{"compound": "1T-tantalum(IV) sulfide", "method": "vdW-DF3-opt1", "cell volume per atom [Å³ per atom]": 19, "experiment": "TaS2 (Fmm2): volume = 35.06 Å³/atom (diffraction)"}
{"compound": "ordered Sn0.5Ge0.5Se2", "space_group": "C2", "system": "[100] axis strained uniaxially by -1%", "method": "HSE06", "cell volume per atom [Å³ per atom]": 31}
{"compound": "calcium cadmium selenide (Ca2CdSe3)", "space_group": "Immm", "method": "PBEsol", "lowest q = 0 optical phonon frequency ν_opt (minus sign if imaginary) [cm^-1]": -62.63}
{"compound": "intermetallic Ru3Rh2Al5", "space_group": "P2/m", "method": "r2SCAN", "electron-phonon interaction constant lambda": 0.276, "electron mean free path at 300 K [nm]": 14.61}